Computed values

When CdGaAlSe₄ (I-4) is calculated with r2SCAN (remark: without LO-TO splitting), the maximum zone-center phonon frequency (no LO-TO splitting) is 366 1/cm.

When Fe3CoB4 (Pm) is calculated with PET-OMat-S (machine-learned potential) (remark: without LO-TO splitting), the maximum zone-center phonon frequency (no LO-TO splitting) is 744 1/cm.

When RuNiSi2 (P21) (+1.6% biaxial strain in the (100) plane, other dimensions held) is calculated with PET-OMat-S (machine-learned potential) (remark: without LO-TO splitting), the maximum zone-center phonon frequency (no LO-TO splitting) is 413 1/cm.

We ran PBE on Na₂LiF₃ (P-3m1) (-2% biaxial strain in the (0001) plane) (remark: without LO-TO splitting) and found that its maximum zone-center phonon frequency (no LO-TO splitting) is 491 1/cm.

When Mg₃PbS₄ (Pm-3m) (on the lattice of Mg3CdS4) is calculated with PET-OMat-S (machine-learned potential) (remark: without LO-TO splitting), the maximum zone-center phonon frequency (no LO-TO splitting) is 301 1/cm.

We ran PBEsol on VFe₂Al (Fm-3m) (remark: without LO-TO splitting) and found that its maximum zone-center phonon frequency (no LO-TO splitting) is 390 1/cm.

When SrSe (Fm-3m) (+1.2% shear strain between [001] and [110]) is calculated with LDA (remark: without LO-TO splitting), the maximum zone-center phonon frequency (no LO-TO splitting) is 144 1/cm. When unstrained SrSe (Fm-3m) is measured, the zone-centre TO phonon is 141 cm⁻¹.

We ran PBEsol on Ga₃P₂As (P3m1) (at 2 GPa) (remark: without LO-TO splitting) and found that its maximum zone-center phonon frequency (no LO-TO splitting) is 376 1/cm.

When NiCuAl₂ (P4/mmm) (-2% biaxial strain in the (001) plane) is calculated with MACE-MPA-0 (machine-learned potential) (remark: without LO-TO splitting), the maximum zone-center phonon frequency (no LO-TO splitting) is 314 1/cm.

We ran PET-MAD-S 1.6 (machine-learned potential) on NaCu₃S₂ (C2/m) (remark: without LO-TO splitting) and found that its maximum zone-center phonon frequency (no LO-TO splitting) is 314 1/cm.

We ran PET-OMat-S+D3(BJ) (machine-learned potential) on Al₄P₃As (P-4m2) (remark: without LO-TO splitting) and found that its maximum zone-center phonon frequency (no LO-TO splitting) is 468 1/cm.

When anti-Ruddlesden-Popper Sr₄Sb₂O (I4/mmm) is calculated with SCAN (remark: without LO-TO splitting), the maximum zone-center phonon frequency (no LO-TO splitting) is 310 1/cm.

We ran PET-OMat-S (machine-learned potential) on AuAgSn2 (P3m1) (remark: without LO-TO splitting) and found that its maximum zone-center phonon frequency (no LO-TO splitting) is 165 1/cm.

We ran MACE-MPA-0 (machine-learned potential) on BiAsO₄ (I-4) (remark: without LO-TO splitting) and found that its maximum zone-center phonon frequency (no LO-TO splitting) is 790 1/cm.

When SnSiO₄ (Ima2) is calculated with rigid-ion Morse (force field) (remark: without LO-TO splitting), the maximum zone-center phonon frequency (no LO-TO splitting) is 999 1/cm.

We ran r²SCAN+D3(BJ) on HfSnS₂Se₂ (P3m1) (-2.25% uniaxial strain along [11-20], other dimensions held) (remark: without LO-TO splitting) and found that its maximum zone-center phonon frequency (no LO-TO splitting) is 340 1/cm.

We ran PET-MAD-S 1.6+D3(BJ) (machine-learned potential) on wurtzite ZnSe (remark: without LO-TO splitting) and found that its maximum zone-center phonon frequency (no LO-TO splitting) is 215 1/cm. When ZnSe (zinc blende, F-43m) is measured, the highest zone-centre phonon is 205 cm⁻¹ (powder, 300 K, Raman scattering).

We ran PET-OMat-S (machine-learned potential) on WZ InAs (+1% biaxial strain in the (11-20) plane) (remark: without LO-TO splitting) and found that its maximum zone-center phonon frequency (no LO-TO splitting) is 196 1/cm. Measurements on InAs (P63mc) find a highest zone-centre phonon of 217.2 cm⁻¹ (nanostructure, 78 K, Raman scattering).

When tetrataenite (NiFe) (-0.8% uniaxial strain along [001]) is calculated with PBEsol (remark: without LO-TO splitting), the maximum zone-center phonon frequency (no LO-TO splitting) is 304 1/cm.

We ran SevenNet-l3i5 (machine-learned potential) on ReMn₅Pt₂ (P4/mmm) (remark: doubtful: it relaxed to a cell whose proportions differ from the given one's by over 8%; without LO-TO splitting) and found that its maximum zone-center phonon frequency (no LO-TO splitting) is 210 1/cm.

When NbV (Pm-3m) is calculated with PBEsol (remark: without LO-TO splitting), the maximum zone-center phonon frequency (no LO-TO splitting) is 245 1/cm.

When SnSi₃ (P3m1) is calculated with PET-OMat-S (machine-learned potential) (remark: without LO-TO splitting), the maximum zone-center phonon frequency (no LO-TO splitting) is 444 1/cm.

When CuO (P4₂/mmc) (-1.5% biaxial strain in the (001) plane) is calculated with PET-OMAD-S (machine-learned potential) (remark: without LO-TO splitting), the maximum zone-center phonon frequency (no LO-TO splitting) is 528 1/cm. In the lab, unstrained CuO (monoclinic tenorite, C2/c) shows a highest zone-centre phonon of 633.5 cm⁻¹ (powder, in situ Raman).

We ran GFN1-xTB (tight binding) on WC-type VN (remark: without LO-TO splitting) and found that its maximum zone-center phonon frequency (no LO-TO splitting) is 407 1/cm.

When rock-salt SnSe (-1.5% uniaxial strain along [001]) is calculated with PBE (remark: without LO-TO splitting), the maximum zone-center phonon frequency (no LO-TO splitting) is 31 1/cm.

We ran SevenNet-0+D3(BJ) (machine-learned potential) on In₂Sb₂SeTe₅ (R3m) (remark: without LO-TO splitting) and found that its maximum zone-center phonon frequency (no LO-TO splitting) is 174 1/cm.

We ran PBE+D3(BJ) on t-Te (+2% biaxial strain in the (0001) plane, other dimensions held) (remark: without LO-TO splitting) and found that its maximum zone-center phonon frequency (no LO-TO splitting) is 126 1/cm. In experiments on unstrained Te (P3121), the highest zone-centre phonon is 141.2 cm⁻¹ (powder, Raman).

We ran PBE+D3(BJ) on carobbiite (KF) (+2% uniaxial strain along [001], other dimensions held) (remark: without LO-TO splitting) and found that its maximum zone-center phonon frequency (no LO-TO splitting) is 184 1/cm. In experiments on unstrained KF (Fm-3m), the highest zone-centre phonon is 185.8 cm⁻¹.

When Pb₂SeTe (P3m1) (on the lattice of Hg2SeTe) is calculated with PBE (remark: without LO-TO splitting), the maximum zone-center phonon frequency (no LO-TO splitting) is 131 1/cm.

When SnSi2Ge3 (P3m1) (+0.5% uniaxial strain along [0001]) is calculated with GFN1-xTB (tight binding) (remark: without LO-TO splitting), the maximum zone-center phonon frequency (no LO-TO splitting) is 344 1/cm.

When cubic perovskite BaMoO₃ (Pm-3m) is calculated with PBEsol (remark: without LO-TO splitting), the maximum zone-center phonon frequency (no LO-TO splitting) is 561 1/cm.

When KFe2BiAs (I4mm) is calculated with MACE-MPA-0 (machine-learned potential) (remark: without LO-TO splitting), the maximum zone-center phonon frequency (no LO-TO splitting) is 230 1/cm.